Calculated properties

Calculations on tetragonal Mg2AgAlSe4 [No. 121] (+0.8% equibiaxial strain in (001)) with HISS yield a calculated smallest valence-to-conduction band gap at the same k-point of 3.389 eV, a strain energy per atom of 0.510 meV per atom and a direction-averaged in-plane stress σ_ip (positive for tension) of 0.401 GPa.

Calculations on rhombohedral In3GaAlN5 [No. 160] (+3% biaxial (10-10) strain at constant perpendicular cell length) with evGW0@r2SCAN yield a calculated smallest valence-to-conduction band gap at the same k-point of 0.586 eV.

With DFT (LDA), we obtain for tetragonal Sc2GaN3 [No. 139] (-1% equibiaxial strain in (001)) a calculated smallest valence-to-conduction band gap at the same k-point of 0.370 eV.

With DFT-HSE06, we obtain for orthorhombic BAlAs2 [No. 25] (+3% biaxial (001) strain at constant perpendicular cell length) a calculated smallest valence-to-conduction band gap at the same k-point of 0.923 eV, a strain energy per atom of 21.91 meV per atom and a direction-averaged in-plane stress σ_ip (positive for tension) of 6.149 GPa.

With SCAN0, we obtain for tetragonal Si4C3Ge [No. 121] a calculated smallest valence-to-conduction band gap at the same k-point of 1.654 eV.

With DFT-HSE06, we obtain for rhombohedral Na2LiRhCl6 [No. 146] ([0001] axis strained uniaxially by -0.8%) a calculated smallest valence-to-conduction band gap at the same k-point of 3.724 eV.

Calculations on B3 BeS ([001] axis strained uniaxially by +1%) with DFT (LDA) yield a calculated smallest valence-to-conduction band gap at the same k-point of 5.389 eV.

Experiment gives SiO2 (P42/mnm) an optical gap of 8.75 eV (single crystal, 290 K, optical absorption threshold). Calculations on monoclinic SiO2 [No. 14] with HISS yield a calculated smallest valence-to-conduction band gap at the same k-point of 8.566 eV.

With PBEsol0, we obtain for LiZn2ScSe4 [I-42m] (at 1.5 GPa) a calculated smallest valence-to-conduction band gap at the same k-point of 3.985 eV.

Calculations on trigonal RbNaAg2Te2 [No. 164] with WC yield a calculated smallest valence-to-conduction band gap at the same k-point of 0.468 eV.

Calculations on calcite-type GaBO3 [No. 167] with HSE06@PBE yield a calculated smallest valence-to-conduction band gap at the same k-point of 6.041 eV.

Calculations on ScAgS2 [P-3m1] (on the lattice of ScAgSe2) with DFT (LDA) yield a calculated smallest valence-to-conduction band gap at the same k-point of 1.231 eV.

With M06-HF, we obtain for orthorhombic Mg2ZnO3 [No. 71] a calculated smallest valence-to-conduction band gap at the same k-point of 10.73 eV.

Calculations on Mg3Cd3Zn2O8 [P4mm] with DFT-r2SCAN yield a calculated smallest valence-to-conduction band gap at the same k-point of 2.021 eV.

With PBEsol+D3(BJ), we obtain for tetragonal ordered Mg0.5Cd0.5S [No. 115] (-1.2% equibiaxial strain in (001)) a calculated smallest valence-to-conduction band gap at the same k-point of 2.221 eV.

With r2SCAN+D3(BJ), we obtain for orthorhombic NaScH4 [No. 63] a calculated smallest valence-to-conduction band gap at the same k-point of 1.713 eV.

Calculations on orthorhombic TaSbV2O10 [No. 38] with DFT-HSE06 yield a calculated smallest valence-to-conduction band gap at the same k-point of 3.298 eV.

Calculations on InAl2P2Sb [I-4m2] (at 4 GPa) with r2SCANh yield a calculated smallest valence-to-conduction band gap at the same k-point of 1.863 eV.

Calculations on CsSn2F5 [I4/mmm] with r2SCAN+rVV10+SOC yield a calculated smallest valence-to-conduction band gap at the same k-point of 3.326 eV.

Calculations on MgCd3SeTe3 [P3m1] with DFT-HSE06 yield a calculated smallest valence-to-conduction band gap at the same k-point of 1.411 eV.

Calculations on rhombohedral CaPbF6 [No. 148] with QSGW yield a calculated smallest valence-to-conduction band gap at the same k-point of 9.819 eV.

In experiments on BN (hexagonal (h-BN), P63/mmc), the smallest direct gap is 6.4 eV (film, 300 K, photocurrent spectroscopy). With B3LYP, we obtain for w-BN ([1-100] axis strained uniaxially by -2.4%) a calculated smallest valence-to-conduction band gap at the same k-point of 10.35 eV.

With DFT-PBEsol, we obtain for LiNbIrIn [F-43m] a calculated smallest valence-to-conduction band gap at the same k-point of 1.126 eV.

Measurements on MgCu2SiS4 (Pmn21) find a band gap of 3.2 eV (powder, UV/Vis/NIR diffuse reflectance). With r2SCAN+D3(BJ), we obtain for tetragonal MgCu2SiS4 [No. 121] a calculated smallest valence-to-conduction band gap at the same k-point of 2.215 eV.

Calculations on rhombohedral Al3ScO6 [No. 148] with GW (G0W0@HSE06) yield a calculated smallest valence-to-conduction band gap at the same k-point of 7.338 eV.

With r2SCAN+rVV10, we obtain for tetragonal Al3AsSb2 [No. 115] (fixed Ga3AsSb2 cell) a calculated smallest valence-to-conduction band gap at the same k-point of 1.069 eV.

With DFT-HSE06, we obtain for monoclinic CuHg2InTe4 [No. 8] (+1.2% equibiaxial strain in (010)) a calculated smallest valence-to-conduction band gap at the same k-point of 0.287 eV.

With HSE12, we obtain for Zr2SnPtSe8 [P3m1] a calculated smallest valence-to-conduction band gap at the same k-point of 1.619 eV.

Experimentally, Mg0.5Zn0.5O (alloy, P63mc) has a band gap of 4.5 eV (film). Calculations on rhombohedral ordered Mg0.5Zn0.5O [No. 160] (external pressure of 6 GPa) with DFT (LDA) yield a calculated smallest valence-to-conduction band gap at the same k-point of 1.763 eV.

Experiment gives MgTiO3 (R-3) a band gap of 3.7 eV (298 K). Calculations on LiNbO3-type MgTiO3 [R3c] with SCAN0 yield a calculated smallest valence-to-conduction band gap at the same k-point of 6.401 eV.

Calculations on Sc3AlN4 [Pm-3m] (+4.5% biaxial strain in the (001) plane) with DFT-PBEsol yield a calculated smallest valence-to-conduction band gap at the same k-point of 0.177 eV.

With PBEsol0, we obtain for rhombohedral B7P2As3Sb2 [No. 160] a calculated smallest valence-to-conduction band gap at the same k-point of 2.845 eV.